Calculated properties

KRb2TlCl6 [R-3, #148] | HISS | polycrystalline transverse sound velocity 1.205 km s⁻¹ | Debye temperature (elastic) 126.1 K
Ca2MgTeO6 [C2/m] | DFT (PBEsol) | static dielectric constant κ 18
ordered Ga0.2Al0.8P [I-4m2, #119] | PET-OMAD-S+D3(BJ) (machine-learned potential) | elastic stiffness constant C44 56.73 GPa | isotropic Poisson ratio (VRH) 0.288 | HV (empirical estimate) 6.493 GPa | polycrystalline longitudinal elastic wave velocity vl 7.208 km s⁻¹ | polycrystalline transverse sound velocity 3.935 km s⁻¹ | Debye temperature (elastic) 482.3 K
ilmenite NiTiO3 [R-3], -1.5% uniaxial strain along [0001], other dimensions held | rigid-ion Morse (force field) (remark: not the ground state) | lowest zone-center optical phonon frequency (negative if imaginary) 172.3 1/cm
4H-Ge [P63/mmc], +1.2% biaxial strain in the (11-20) plane | Tersoff (force field) | strain-induced change in total energy 3.485 meV per atom | average in-plane normal stress (+ tensile, − compressive) 2.011 GPa
Co2Ga2Ge [P-3m1] | r2SCAN meta-GGA | ΔEf -0.2 eV per atom
Cs2TiSe3 [Cmcm, #63], -1% (010) biaxial strain | SG4 | calculated electronic band gap 0.7 eV
CaMgAsBr [P4/nmm, #129] | HSE06 hybrid DFT | calculated minimum direct band gap 2.314 eV
Sc2SnSe5 [P-1, #2] | optB88-vdW (remark: doubtful: it includes the strain energy of another functional's geometry) | ΔEf -1.1 eV per atom
RuIrNiAl3 [P3m1] | HSE06 hybrid DFT | calculated electronic band gap 0.0 eV
MnGaGe [P4/nmm, #129], -1.2% (100) biaxial strain | r2SCAN+rVV10 | mean density of states in a window of roughly ±0.2 eV centred on EF 0.498 states/eV per atom | spin polarization near EF -8.35 % | maximum local spin moment 3.075 μ_B | strain-induced change in total energy 2.193 meV per atom | average in-plane normal stress (+ tensile, − compressive) -2.062 GPa; vs measured: unstrained MnGaGe (Cu2Sb type, P4/nmm): ordered moment 1.66 μB (for Mn, M(I) site)
InAl3P2As2 [R3m], +2% biaxial strain in the (0001) plane, other dimensions held | r2SCAN0 | calculated electronic band gap 2.9 eV
Al3InPAsSb2 [Amm2, #38], fixed Al3GaPAsSb2 cell | DFT (PBEsol) | calculated minimum direct band gap 0.526 eV
LuAsO4 [I4_1/amd, #141], at a pressure of 6 GPa | r2SCAN+SOC | volume per atom 12 Å³/atom; vs measured: LuAsO4 (I41/amd) at ambient pressure: volume 12.53 Å³/atom (diffraction)
magnesite (MgCO3) [R-3c, #167], -1.5% axial strain in the [1-100] direction | HSE06+BSE | Eb (lowest direct exciton) 3.371 eV | optical gap (lowest bright exciton) 5.715 eV | refractive index at 589 nm including excitonic effects 1.712; vs measured: unstrained MgCO3 (magnesite, R-3c): refractive index 1.65 (orientation-averaged, visible, relative to air)
Cd3SSeTe [Cm] | SevenNet-0 (machine-learned potential) (remark: without LO-TO splitting) | highest-frequency Γ mode without LO–TO splitting 230 1/cm